{"formula": "TaNb₃As₂P₂", "sg": "Pmm2", "xc": "HSEsol", "computed Eg [eV]": 0.00}
{"formula": "TaVCN", "sg": "R3m", "xc": "GGA-PBE", "density of states within about 0.2 eV of the Fermi energy [states/eV per atom]": 0.442, "average vF [10⁵ m/s]": 4.589}
{"formula": "Nb₂O₅", "sg": "Pmm2", "case": "+4.5% equibiaxial strain in (001), other strain components zero", "xc": "GGA-PBE", "electron band mass [m_e]": 0.57, "expt.": "unstrained Nb2O5 (phase not stated): electron mass 3 m_e (density-of-states)"}
{"formula": "CuZr", "sg": "Pm3̄m", "case": "under biaxial strain of +1.5% in the (111) plane", "xc": "PET-OMat-S (machine-learned potential)", "volume per atom [Å^3/atom]": 17.7}
{"formula": "KRbMn₂O₃", "sg": "R3̄m", "case": "under 3 GPa", "xc": "r²SCAN", "density of states within about 0.2 eV of the Fermi energy [states/eV per atom]": 0.348, "spin polarization near the Fermi level [%]": 66.04, "largest local magnetic moment (spin contribution) [Bohr magnetons]": 3.489}
{"formula": "Hf₄CrN₅", "sg": "I4/m", "xc": "r²SCAN", "calculated density [g/cm3]": 12.45, "mean NN distance [Å]": 2.197, "lattice parameter a [Å]": 7.050, "unit-cell parameter c [Å]": 4.487, "average Hf-site bond length (6 nearest neighbors) [Å]": 2.242}
{"formula": "Al2NP", "sg": "R3m", "xc": "PET-OMAD-S (machine-learned potential)", "single-crystal elastic constant C44 [GPa]": 52.72}
{"formula": "Nb₂MoSi₆", "sg": "Immm", "xc": "GGA-PBEsol", "remark": "doubtful: it includes the strain energy of another functional's geometry", "formation enthalpy [eV atom⁻¹]": -0.57}
{"formula": "TiTa", "sg": "R3̄m", "xc": "r2SCAN+rVV10", "remark": "doubtful: it includes the strain energy of another functional's geometry", "formation enthalpy [eV atom⁻¹]": 0.15}
{"formula": "Zr₃Mo₂CrN₆", "sg": "P3m1", "xc": "r²SCAN", "remark": "not the ground state", "net magnetic moment μ [Bohr magnetons per atom]": 0.20}
{"formula": "GaAl2N3", "sg": "P3m1", "case": "+1.5% shear strain between [11-20] and [1-100]", "xc": "r²SCAN", "electron band mass [m_e]": 0.26}
{"formula": "Sn₅GeSi₄", "sg": "Imm2", "xc": "r²SCAN", "remark": "doubtful: it includes the strain energy of another functional's geometry", "formation enthalpy [eV atom⁻¹]": 0.12}
{"formula": "Sc2Se2Te", "case": "sheet", "xc": "DFT-LDA", "harmonic mean of the directional hole effective masses [m_e]": 0.161, "average in-plane Young's modulus of the sheet [N/m]": 78.31}
{"formula": "MnP-type NiSi", "sg": "Pnma", "xc": "GGA-PBE", "volume per atom [Å^3/atom]": 12.2, "expt.": "volume 12.15 Å³/atom (diffraction)"}
{"formula": "Ti₅CN₄", "sg": "R3̄m", "case": "under biaxial strain of -1% in the (112̄0) plane", "xc": "GGA-PBEsol", "volume per atom [Å^3/atom]": 9.3}
{"formula": "ScAlO₃", "sg": "C2/m", "case": "using the GaAlO₃ cell parameters", "xc": "r²SCAN", "computed Eg [eV]": 4.65}